Task: estimate the r2SCAN result for a random alloy of Mn0.75Ga0.25Pd2 (space group Pnma).
Answer: E_form -0.49 eV atom⁻¹

Task: estimate the r2SCAN result for a chemically disordered alloy of CaAu0.5Zn1.5 (space group No. 74).
Answer: E_form -0.47 eV atom⁻¹

Q: What does r2SCAN give for Ca2B6O11 (space group P21/c)?
A: The E_form is -2.86 eV atom⁻¹.
In experiments on Ca2B6O11 (phase not stated), the formation enthalpy is -1290 kcal/mol (single crystal, 298 K).

Task: estimate the r2SCAN result for TaSiAs (space group No. 129).
Answer: E_form -0.55 eV atom⁻¹

Task: estimate the r²SCAN+rVV10 result for indium(III) bromide (space group No. 148).
Answer: E_form -1.01 eV atom⁻¹
Measurements on InBr3 (C2/m) find a formation enthalpy of -428.8 kJ/mol (at 298 K).

Task: estimate the r²SCAN+rVV10 result for VTe3 (space group No. 63).
Answer: E_form -0.25 eV atom⁻¹

Task: estimate the r2SCAN result for a random alloy of Sc1.3In0.7Ge2O7 (space group C2/m) (remark: The cell didn't keep the structure that is given, since the atoms of one kind of site moved 0.09 Å together, so its values are those of a distorted form).
Answer: E_form -2.44 eV atom⁻¹

Q: What does r2SCAN give for Ba2PdF6 (space group Cmce)?
A: The E_form is -3.28 eV atom⁻¹.

Task: estimate the r2SCAN result for Bi7Ta3O18 (space group P1).
Answer: E_form -2.02 eV atom⁻¹

Task: estimate the r²SCAN+rVV10 result for Y2Br5 (space group P21/m).
Answer: E_form -2.06 eV atom⁻¹

Task: estimate the r2SCAN result for a chemically disordered alloy of Nb0.233W0.767B (space group No. 63).
Answer: E_form -0.49 eV atom⁻¹

Q: What does r²SCAN+rVV10 give for RbTlSnS2 (space group No. 12)?
A: The E_form is -0.73 eV atom⁻¹.

Task: estimate the r²SCAN+rVV10 result for GeSb2Se4 (space group No. 166).
Answer: E_form -0.25 eV atom⁻¹

Task: estimate the r2SCAN result for Li4Ta3NbO12 (space group R3).
Answer: E_form -2.91 eV atom⁻¹

Q: What does r²SCAN+rVV10 give for calcium bromide iodide (space group No. 11)?
A: The E_form is -2.06 eV atom⁻¹.

Task: estimate the r2SCAN result for a chemically disordered alloy of Sc0.733Ca0.267Ge (space group No. 63).
Answer: E_form -0.80 eV atom⁻¹

Task: estimate the r2SCAN result for cubic SrVO3.
Answer: E_form -3.04 eV atom⁻¹

Task: estimate the r²SCAN+rVV10 result for ZrTe2 (space group P63mc).
Answer: E_form -1.05 eV atom⁻¹
Experimentally, ZrTe2 (P-3m1) has a formation enthalpy of -294.1 kJ/mol (powder, 298.15 K, fluorine combustion calorimetry).

Q: What does r²SCAN+U give for a chemically disordered alloy of CaMn0.25Ti0.75O3 (space group No. 62)?
A: The E_form is -3.23 eV atom⁻¹.

Q: What does r²SCAN+rVV10 give for Na2SeI6 (space group No. 148)?
A: The E_form is -0.62 eV atom⁻¹.

Q: What does r2SCAN give for η-Ti3N2?
A: The E_form is -1.67 eV atom⁻¹.

Q: What does r²SCAN+U give for a chemically disordered alloy of Ni0.667Mg0.333Ta2O6 (space group No. 136)?
A: The E_form is -2.94 eV atom⁻¹.

Task: estimate the r²SCAN+rVV10 result for a chemically disordered alloy of Cd0.114Zn0.886Te (space group No. 216).
Answer: E_form -0.53 eV atom⁻¹

Task: estimate the r2SCAN result for TiSn7O16 (space group No. 71).
Answer: E_form -2.04 eV atom⁻¹